Simulation summary

At the DFT-PBEsol level, TlPS3 (Immm) (keeping the CsPS3 lattice) shows a calculated energy gap of 1.70 eV.

According to rSCAN, LaAuSb (P63mc) has a cell volume per atom of 27.3 Å^3/atom. Measurements on LaAuSb (P63/mmc) find a volume of 26.13 Å³/atom (295 K, diffraction).

According to WC, TiNbAl6 (P4/mmm) has a DOS near EF (about ±0.2 eV) of 0.295 states/eV per atom.

According to DFT-HSE06, ordered Zr0.5Ti0.5Si (Pmc21) has a DOS near EF (about ±0.2 eV) of 0.195 states/eV per atom.